{"formula": "cubic CoCuGa2", "sg": "Fm-3m, no. 225", "xc": "PET-OMat-S (machine-learned potential)", "remark": "without LO-TO splitting", "highest Γ-point phonon frequency [1/cm]": 190}
{"formula": "cubic LaZn", "sg": "Pm-3m, no. 221", "case": "-1.5% biaxial strain parallel to (110), zero out-of-plane strain", "xc": "PET-OMat-S (machine-learned potential)", "remark": "without LO-TO splitting", "highest Γ-point phonon frequency [1/cm]": 124}
{"formula": "trigonal Ag2IrRh", "sg": "P3m1, no. 156", "xc": "GGA-PBEsol", "remark": "without LO-TO splitting", "highest Γ-point phonon frequency [1/cm]": 227}
{"formula": "antifluorite rubidium sulfide", "sg": "Fm-3m, no. 225", "case": "pressurized to 8 GPa", "xc": "DFT-LDA", "remark": "without LO-TO splitting", "highest Γ-point phonon frequency [1/cm]": 241}
{"formula": "trigonal silicon carbide", "sg": "P3m1, no. 156", "experimental value": "SiC (3-layer polytype, F-43m): highest zone-centre phonon = 795 cm⁻¹ (Raman)", "xc": "PET-OMAD-S (machine-learned potential)", "remark": "without LO-TO splitting", "highest Γ-point phonon frequency [1/cm]": 956}
{"formula": "trigonal AlInN3Sc", "sg": "P3m1, no. 156", "xc": "GGA-PBEsol", "remark": "without LO-TO splitting", "highest Γ-point phonon frequency [1/cm]": 663}
{"formula": "hexagonal BaGeHSc", "sg": "P-6m2, no. 187", "xc": "PET-OMAD-S (machine-learned potential)", "remark": "without LO-TO splitting", "highest Γ-point phonon frequency [1/cm]": 766}
{"formula": "rhombohedral Mo3Nb2", "sg": "R-3m, no. 166", "xc": "PET-OMat-S (machine-learned potential)", "remark": "without LO-TO splitting", "highest Γ-point phonon frequency [1/cm]": 240}
{"formula": "trigonal ordered Cd0.5Hg0.5S0.5Se0.5", "sg": "P3m1, no. 156", "xc": "PET-OMAD-S (machine-learned potential)", "remark": "without LO-TO splitting", "highest Γ-point phonon frequency [1/cm]": 246}
{"formula": "K2S", "sg": "Fm-3m", "xc": "GGA-PBEsol", "remark": "without LO-TO splitting", "highest Γ-point phonon frequency [1/cm]": 168}
{"formula": "chalcopyrite copper gallium diselenide", "sg": "I-42d, no. 122", "experimental value": "highest zone-centre phonon = 257 cm⁻¹ (polarised infrared reflectivity)", "xc": "GGA-PBEsol", "remark": "without LO-TO splitting", "highest Γ-point phonon frequency [1/cm]": 243}
{"formula": "rock salt sodium chloride", "experimental value": "NaCl (Fm-3m): highest zone-centre phonon = 164 cm⁻¹ (film, far-infrared transmission)", "xc": "GGA-PBE", "remark": "without LO-TO splitting", "highest Γ-point phonon frequency [1/cm]": 152}